With PBE+D3(BJ), we obtain for MoTaSe4 in P-6m2 (biaxially strained by -0.75% in the (0001) plane) a lattice constant a of 3.328 Å and a lattice constant c of 12.71 Å.
With GGA-PBEsol, we obtain for ordered Ge0.5Si0.5O2 in C2 a lattice constant a of 8.913 Å, a lattice constant b of 5.043 Å and a lattice constant c of 8.423 Å.
With r²SCAN, we obtain for In substituting for Cd in Li2CdGeSe4 in I-42m (1 in 5) a lattice constant a of 5.828 Å, a lattice constant c of 11.65 Å, a mean distance from the doped site to its 4 nearest neighbours of 2.645 Å and a change in volume per atom of 0.871 %.
With GGA-PBEsol, we obtain for a vanadium-for-W substitution in tetragonal tungsten silicide (-1.2% biaxial strain in the (001) plane, 1/9 doping) a lattice constant a of 3.165 Å, a lattice constant c of 7.842 Å, a mean distance from the doped site to its 10 nearest neighbours of 2.565 Å and a change in volume per atom of -0.143 %.
With GGA-PBEsol, we obtain for elemental iron in Fm-3m (remark: doubtful) a lattice constant a of 3.403 Å, a density of 9.415 g/cm³, a mean distance to the nearest neighbour of 2.406 Å and a shortest distance between two atoms of 2.406 Å. Experiment gives Fe (Fm-3m) a = 3.577 Å (nanostructure). Experiment gives Fe (bcc, Im-3m) a density of 7.8 g/cm³.
With GGA-PBEsol, we obtain for ordered Mg0.5Zn0.5O in P3m1 a lattice constant a of 3.266 Å, a lattice constant c of 5.124 Å, a density of 4.269 g/cm³, a mean distance to the nearest neighbour of 1.972 Å and a shortest distance between two atoms of 1.964 Å.
With GGA-PBEsol, we obtain for Sb substituting for Ge in zinc-blende SiGe in F-43m (1 in 16) a lattice constant a of 5.561 Å, a mean distance from the doped site to its 4 nearest neighbours of 2.581 Å and a change in volume per atom of 1.209 %.
Calculations on O substituting for N (site 4 of 8) in Ge3Si3N8 in Pm (1 in 16) with GGA-PBEsol yield a lattice constant a of 7.874 Å, a lattice constant b of 2.994 Å, a lattice constant c of 7.909 Å, a mean distance from the doped site to its 3 nearest neighbours of 1.899 Å and a change in volume per atom of 1.390 %.